DFT results

| Formula | Space group | System | Functional | Remark | Computed band-gap energy [eV] | expt. |
|---|---|---|---|---|---|---|
| indium monophosphide (InP) | - | +2.4% (110) biaxial strain | HSE06 | - | 0.7 | unstrained InP (zincblende, F-43m): band gap = 1.34 eV (298 K, direct) |
| Pb2ZrTiO6 | P4mm | -0.5% uniaxial strain along [110] | GLLB-SC | - | 4.1 | - |
| CaHgI₃ | R3c, rhombohedral | - | WC | - | 0.0 | - |
| W2Mo2SeTe7 | Pm | -1.5% uniaxial strain along [010], other dimensions held | GLLB-SC | - | 1.1 | - |
| ordered Zr₀.₂₅Ti₀.₇₅Si | Cc, monoclinic | +0.75% (001) biaxial strain | PBEsol | - | 0.0 | - |
| InAlNSb | P3m1, trigonal | [0001] axis strained by +2%, remaining dimensions unchanged | PBE | - | 0.0 | - |
| BiAgO₂ | R3̄m, rhombohedral | - | HSEsol | - | 1.8 | - |
| HgCd₅Te₆ | Cm, monoclinic | - | HSE06@PBE | - | 1.1 | - |
| ordered Ge₀.₅Si₀.₅O₂ | Cmmm, orthorhombic | -2% uniaxial deformation along [100] | PBE | - | 2.8 | - |
| CeTi | R-3m | on the lattice of CeHf | TPSS | - | 0.0 | - |
| InTe | P-6m2 | - | LDA | doubtful: the gap is so narrow that the bands may be crossed or inverted | 0.1 | InTe (I4/mcm): band gap = 0.22 eV (polycrystal, optical absorption) |
| cubic double perovskite Ba₂BiTaO₆ | - | [111] axis strained by +3%, remaining dimensions unchanged | r2SCAN | - | 2.9 | Ba2BiTaO6 (R-3): band gap = 3.2 eV (film, 40 nm, optical absorption) |
| scandium(III) nitride (ScN) | P6₃/mmc, hexagonal | +1.5% (0001) biaxial strain, out-of-plane dimension fixed | PBE0 | - | 2.2 | unstrained ScN (Fm-3m): band gap = 0.9 eV |
| In3AlN2Sb2 | Cmm2 | at 2 GPa | r2SCAN | - | 0.0 | - |
| ordered Sn₀.₂₅Ge₀.₇₅Se | Pm, monoclinic | - | LDA | - | 0.5 | - |
| ordered In₀.₅Al₀.₅GaO₃ | R3, rhombohedral | +2% uniaxial deformation along [11̄00] | PBE0@PBE | - | 4.6 | - |
| Cu₄MgSn | P6̄m2, hexagonal | pressurized to 10 GPa | PBEsol | - | 0.0 | - |
| ordered PbHf₀.₅Ti₀.₅O₃ | R3m, rhombohedral | - | LDA | - | 2.6 | - |
| cadmium diiodide (CdI₂) | - | isolated sheet, both in-plane lattice constants changed by +3% | r2SCAN | - | 3.0 | - |
| BaSrTa2O6 | Amm2 | on the lattice of BaSrRu2O6 | PBE | - | 0.0 | - |
| zincblende zinc monosulfide | F4̄3m, cubic | - | LDA | - | 2.4 | band gap = 3.67 eV (cubic, 298 K) |
| HfSnO₄ | P4̄m2, tetragonal | pressurized to 5 GPa | HSE06@PBE | - | 3.5 | - |
| C40 tantalum disilicide | P6₄22, hexagonal | - | r2SCAN | - | 0.0 | band gap = 0 eV (a metal, no gap) |
| Cs₂LiAgCl₄ | P4mm, tetragonal | - | HSE06 | - | 4.2 | - |